DFT results

rock-salt CV by DFT-r2SCAN (remark: without LO-TO splitting) → top zone-centre optical mode 535 cm^-1
CdHgSeTe in Pmm2 by PET-OMat-S (machine-learned potential) (remark: without LO-TO splitting) → top zone-centre optical mode 156 cm^-1
rock-salt CZr by DFT-PBE (remark: without LO-TO splitting) → top zone-centre optical mode 419 cm^-1; vs measured: zone-centre TO phonon = 13 THz (zone-centre optical mode, TO and LO not distinguished)
SnMoS2Se2 in P-6m2, +3% biaxial strain in the (0001) plane, other dimensions held by rev-vdW-DF2 (remark: without LO-TO splitting) → top zone-centre optical mode 339 cm^-1
Pt2Si3 in P63/mmc, +1.6% biaxial strain in the (0001) plane by PET-MAD-S 1.6 (machine-learned potential) (remark: without LO-TO splitting) → top zone-centre optical mode 333 cm^-1
monoclinic As4CaMgZn4 in P2/m, (001) biaxial strain, ε = -2.4% by DFT-PBEsol (remark: without LO-TO splitting) → top zone-centre optical mode 242 cm^-1
matlockite (PbFCl) in P4/nmm by DFT-PBEsol (remark: without LO-TO splitting) → top zone-centre optical mode 288 cm^-1
Ru4Ge3C in R3, +1.5% uniaxial strain along [0001], other dimensions held by DFT-PBE (remark: without LO-TO splitting) → top zone-centre optical mode 574 cm^-1
rhombohedral NiRuSi2V2 in R3m by PET-OMat-S (machine-learned potential) (remark: without LO-TO splitting) → top zone-centre optical mode 333 cm^-1
δ-AlHO2 in Pmn21 by DFT-PBE (remark: without LO-TO splitting) → top zone-centre optical mode 2506 cm^-1; vs measured: AlHO2 (boehmite, orthorhombic, Cmc21): highest zone-centre phonon = 3290 cm⁻¹ (powder, 300 K, FTIR)
rhombohedral ordered Sn0.3Si0.7 in R3m by PET-OMAD-S (machine-learned potential) (remark: without LO-TO splitting) → top zone-centre optical mode 463 cm^-1
Pt2BeSi in Fm-3m by SevenNet-0 (machine-learned potential) (remark: without LO-TO splitting) → top zone-centre optical mode 251 cm^-1
α-Ti in P63/mmc by DFT-PBE (remark: without LO-TO splitting) → top zone-centre optical mode 175 cm^-1
orthorhombic Si5Sn in Imm2 by PET-OMAD-S (machine-learned potential) (remark: without LO-TO splitting) → top zone-centre optical mode 487 cm^-1
cubic HfO6PbSrTi in F-43m by DFT-PBE (remark: without LO-TO splitting) → top zone-centre optical mode 812 cm^-1
B2 RuTi in Pm-3m by PET-OMAD-S (machine-learned potential) (remark: without LO-TO splitting) → top zone-centre optical mode 215 cm^-1
orthorhombic Sn2Ti2Zn2Zr in Fmmm by PET-MAD-S 1.6 (machine-learned potential) (remark: without LO-TO splitting) → top zone-centre optical mode 297 cm^-1
romarchite (OSn) by PBE+rVV10L (remark: without LO-TO splitting) → top zone-centre optical mode 444 cm^-1
SnNbGe2 in Pmm2 by MACE-MPA-0 (machine-learned potential) (remark: doubtful: it relaxed to a cell whose proportions differ from the given one's by over 8%; without LO-TO splitting) → top zone-centre optical mode 214 cm^-1
tetragonal O2SnSr in P4mm by r2SCAN+rVV10 (remark: without LO-TO splitting) → top zone-centre optical mode 415 cm^-1
hexagonal ordered Ta0.8Nb0.2C in P-6m2 by DFT-r2SCAN (remark: without LO-TO splitting) → top zone-centre optical mode 661 cm^-1
Sc4Se3S in Pm-3m by DFT-r2SCAN (remark: without LO-TO splitting) → top zone-centre optical mode 257 cm^-1
tetragonal InNbO7Sr3 in I4mm by SevenNet-l3i5 (machine-learned potential) (remark: without LO-TO splitting) → top zone-centre optical mode 738 cm^-1
ScAlN2 in R-3m by DFT-PBEsol (remark: without LO-TO splitting) → top zone-centre optical mode 739 cm^-1
orthorhombic MoTi in Cmmm, uniaxial [010] strain of -2.4% by EAM (force field) (remark: doubtful: it relaxed to a cell whose proportions differ from the given one's by over 8%; without LO-TO splitting) → top zone-centre optical mode 294 cm^-1
SrAg4AsBi in R3m by SevenNet-0 (machine-learned potential) (remark: without LO-TO splitting) → top zone-centre optical mode 136 cm^-1
Ag2PdO2 in Immm by DFT-PBE (remark: without LO-TO splitting) → top zone-centre optical mode 450 cm^-1
tetragonal GaIn2P3 in I-4m2, biaxially strained by -3% in the (001) plane, cell otherwise fixed by DFT-r2SCAN (remark: without LO-TO splitting) → top zone-centre optical mode 376 cm^-1
cubic ordered Mo0.25W0.75 in Fm-3m, using the Nb3Mo cell parameters by DFT-r2SCAN (remark: without LO-TO splitting) → top zone-centre optical mode 192 cm^-1
chalcopyrite CuGaSe2 in I-42d, -0.5% uniaxial strain along [001] by DFT-PBEsol (remark: without LO-TO splitting) → top zone-centre optical mode 244 cm^-1; vs measured: unstrained CuGaSe2 (chalcopyrite, I-42d): highest zone-centre phonon = 273 cm⁻¹ (single crystal, E mode, Raman)
Fe9PtPd2 in P4/mmm by MACE-MPA-0 (machine-learned potential) (remark: without LO-TO splitting) → top zone-centre optical mode 200 cm^-1
hexagonal Ga2Y in P6/mmm, uniaxial [0001] strain of -3% by MACE-MPA-0 (machine-learned potential) (remark: without LO-TO splitting) → top zone-centre optical mode 250 cm^-1